LDA gives Ni6PSn2 in No. 189 a heat of formation of -0.36 eV/atom.
AM05 gives Sc5YN6 in No. 12 (remark: doubtful: it includes the strain energy of another functional's geometry) a heat of formation of -1.90 eV/atom.
LDA gives B4Sb2AsP in No. 111 (remark: doubtful: it includes the strain energy of another functional's geometry) a heat of formation of 0.16 eV/atom.
SevenNet-0 (machine-learned potential) predicts that ordered CdS0.5Te0.5 in No. 156 has a heat of formation of -0.53 eV/atom.
r2SCAN predicts that ordered In0.5Al0.5N in No. 160 (remark: doubtful: it includes the strain energy of another functional's geometry) has a heat of formation of -0.72 eV/atom.
SevenNet-l3i5 (machine-learned potential) predicts that RbLiSe in No. 216 has a heat of formation of -0.87 eV/atom.
MACE-MPA-0 (machine-learned potential) gives Pt6ZnAl in No. 123 a heat of formation of -0.52 eV/atom.
PBEsol predicts that Mn2SiB in No. 31 has a heat of formation of -0.30 eV/atom.
LDA gives CsTi2CP in No. 99 a heat of formation of -0.44 eV/atom.
LDA predicts that ordered BaZr0.5Ti0.5S3 in No. 25 (remark: doubtful: it includes the strain energy of another functional's geometry) has a heat of formation of -2.01 eV/atom.
PBE gives L12 Fe3Ni in No. 221 a heat of formation of 0.05 eV/atom.
r2SCAN gives NaMgF3 in No. 63 (optimized starting from the Cmc2_1 phase) a heat of formation of -3.48 eV/atom. Experiment gives NaMgF3 (Pnma) a formation enthalpy of -1702 kJ/mol (powder, 298 K, precipitation calorimetry).